Benchmark for RbGeI3 (Pm-3m)

Lattice constant a: calculated: r2SCAN meta-GGA 5.891 Å; DFT (PBE) 5.984 Å; DFT (PBEsol) 5.807 Å | lab: 5.994 Å (diffraction)
Volume: calculated: WC 40.32 Å³/atom; DFT (PBE) 42.85 Å³/atom; CHGNet 0.3.0 (machine-learned potential) 43.13 Å³/atom; rVV10+SOC 41.64 Å³/atom; HSEsol 39.64 Å³/atom; PET-OMat-S (machine-learned potential) 42.69 Å³/atom; PET-MAD-S 1.6 (machine-learned potential) 41.22 Å³/atom; DFT (PBEsol) 39.17 Å³/atom; RPBE 46.29 Å³/atom; PET-OMAD-S (machine-learned potential) 39.24 Å³/atom; DFT-LDA 38.21 Å³/atom; r²SCAN+rVV10 39.99 Å³/atom; TPSS 41.37 Å³/atom; r2SCAN meta-GGA 41.21 Å³/atom | lab: 43.07 Å³/atom (diffraction)